Simulation summary

Calculations on trigonal Ti6NbV7S26 [P-3, no. 147] with r2SCAN yield a crystallographic density D_x of 3.45 g/cc, an E_hull (compound itself excluded from the hull) of 47 meV atom⁻¹ and an energy of cohesion of 4.87 eV per atom.

With r2SCAN, we obtain for a dilute Cu solute in Os5B6 [P63/mmc] an E_sol(Cu) of 2.11 eV, a Cu solution enthalpy at saturation of 2.11 eV, a relaxation volume of the Cu solute of -1.0 Å³ and a heat of solution at saturation minus that from the element of 0.00 eV.

Calculations on rhombohedral Ba2CoSi [R3m, no. 160] with r2SCAN yield an elastic shear modulus of 7 GPa and an E-modulus of 17 GPa.

Calculations on cubic Ba6RuPo2 [Fm-3m, no. 225] with HSE06 yield a calculated bandgap energy of 0.00 eV.

With r2SCAN, we obtain for Be2Sc2Al4O11 [C2/c] a V/N of 9.4 Å^3/atom.

With r2SCAN, we obtain for Hf2W3Re [R-3m] an elastic shear modulus of 105 GPa and an E-modulus of 276 GPa.

Calculations on orthorhombic K3W3O10 [Cmcm, no. 63] with r2SCAN yield a B_0 of 108 GPa.

With r2SCAN, we obtain for MnGa3Nb11WO36 [P1] a formation energy from the elements of -2.63 eV per atom.

When NiPt (P4/mmm) is measured, the formation enthalpy is -19 kJ/mol (298 K, calorimetry). Calculations on NiPt [Pmma] with r2SCAN yield a formation energy from the elements of -0.09 eV per atom.

Experimentally, VO2 (P21/c) has a volume of 9.79 Å³/atom (diffraction). With r2SCAN+U, we obtain for VO2 [C2/c] a V/N of 11.9 Å^3/atom.

With r2SCAN+rVV10, we obtain for Na2Mg2OS2 [I4/mmm] a V/N of 16.4 Å^3/atom.

With r2SCAN+rVV10, we obtain for tetragonal Cs2Cd6S7 [P-42_1m, no. 113] a magnetic moment of 0.00 μ_B/atom.

Calculations on hexagonal B7O3N5 [P-6m2, no. 187] with r2SCAN yield a calculated bandgap energy of 4.98 eV.

With r2SCAN, we obtain for monoclinic Y8AuSc7O16(O2)8 [Cm, no. 8] a V/N of 11.9 Å^3/atom.

Calculations on a (3 1 1)-oriented orthorhombic Ni6IrZn3Ga2 surface [Pmmm, no. 47] with r2SCAN yield a r2SCAN E_ads(CH4, molecular) of -0.07 eV.

Calculations on Sc3Hf4NbN8 [P4/mmm] with LDA yield an elastic shear modulus of 186 GPa and an E-modulus of 458 GPa.